formula  space group  case  functional  remark  result  experiment
AlNbO4  Cmmm, no. 65  +1.5% [100] uniaxial strain  r²SCAN  -  volume 10.4 Å³/atom  -
hexagonal-diamond Ge  P63/mmc  +2.4% biaxial strain in the (11-20) plane  Tersoff (force field)  -  energy relative to the unstrained cell 13.53 meV/atom; mean in-plane stress, positive in tension 3.819 GPa  -
ZrSn2S3Se3  P3m1, no. 156  -  r²SCAN  -  mean electron effective mass 0.51 m_e  -
Pt5SnP  P4/mmm, no. 123  -  PET-OMat-S (machine-learned potential)  -  formation energy -0.41 eV/atom  -
Pd2LiCd5  Cmmm, no. 65  -  r2SCAN+SOC  -  formation energy -0.32 eV/atom  -
ScPo  P63/mmc  -  PET-MAD-S 1.6 (machine-learned potential)  without LO-TO splitting  highest zone-center phonon frequency 211 cm-1  -
FeRuAl4  Cmmm, no. 65  -  PET-OMAD-S (machine-learned potential)  -  bulk modulus 157 GPa  -
ScRh2NiB  P4/mmm, no. 123  -1.5% (110) biaxial strain  TM  -  volume 12.7 Å³/atom  -
CaRhGe3  I4mm, no. 107  -  PET-OMAD-S (machine-learned potential)  -  lowest optical phonon at the zone centre (negative if imaginary) 92.62 cm⁻¹  -
HgCd2TeSe2  Cm, no. 8  -  Stillinger-Weber (force field)  -  volume 29.8 Å³/atom  -
Ge2Sn4SiC  Amm2  -1.6% uniaxial strain along [100]  HSE06  without LO-TO splitting  highest zone-center phonon frequency 515 cm-1  -
SrCaPt3Zn  R3m, no. 160  5 GPa  PBEsol  without LO-TO splitting  highest zone-center phonon frequency 252 cm-1  -
In2S2BrI  Cm, no. 8  -  PET-OMat-S+D3(BJ) (machine-learned potential)  -  shear modulus (Hill average) 8.80 GPa; Young's modulus (Hill average) 22.90 GPa; Poisson's ratio (Hill average) 0.302  -
Pd3Ag3Sn2  P-6m2, no. 187  -  PBEsol  without LO-TO splitting  highest zone-center phonon frequency 190 cm-1  -
SrMg2TeO6  R-3, no. 148  2.5 GPa  r²SCAN  -  lowest optical phonon at the zone centre (negative if imaginary) 103.4 cm⁻¹; mean electronic relative permittivity 3.184; long-wavelength refractive index (mean over directions) 1.784; birefringence (extraordinary less ordinary index) 0.047  -
Ga4SiO8  C2/m, no. 12  +1.5% (001) biaxial strain  HISS  -  calculated smallest direct gap 5.562 eV  -
InAlS2  C2/c  -  PET-OMAD-S (machine-learned potential)  -  volume 23.2 Å³/atom  -
Ta3Ru  Immm, no. 71  -  HSEsol+SOC  -  volume 16.4 Å³/atom  -
ordered Mg0.75Cd0.25O  P3m1, no. 156  -  Hartree-Fock  -  calculated band gap 10.46 eV  -
Pd2Tl3  P-3m1, no. 164  -  PBEsol  -  formation energy -0.16 eV/atom  -
Hf3S2Se3Te  Cm, no. 8  -  r2SCAN+D3(BJ)  -  mean distance from the Hf site to its 6 nearest neighbours 2.680 Å  -
ZnSe  P3m1  -  HSE06  without LO-TO splitting  highest zone-center phonon frequency 248 cm-1  ZnSe (zinc blende, F-43m): highest zone-centre phonon 205 cm⁻¹ (powder, 300 K, Raman scattering)
CuAl2PS2  I-4m2  -  PBEsol  -  lowest optical phonon at the zone centre (negative if imaginary) 83.82 cm⁻¹  -
Sc2PBi  P6_3/mmc, no. 194  -  MACE-MPA-0 (machine-learned potential)  without LO-TO splitting  highest zone-center phonon frequency 320 cm-1  -